Computed values

| Crystal | Space group | Case | expt. | Method | Mean atomic volume [Å³/atom] |
|---|---|---|---|---|---|
| beta-cristobalite SiO2 | I-42d | +1.5% biaxial strain in the (001) plane | unstrained SiO2 (P3221): volume = 12.55 Å³/atom (diffraction) | SevenNet-0+D3(BJ) (machine-learned potential) | 15.2 |
| Co2FeMg | Fm-3m | - | - | EAM (force field) | 14.1 |
| FeCr₃O₆ | R3, #146 | -1% equibiaxial strain in (0001) | - | DFT (PBE) | 9.8 |
| trigonal Te | - | - | volume = 33.94 Å³/atom (diffraction) | r2SCAN+D3(BJ) | 34.1 |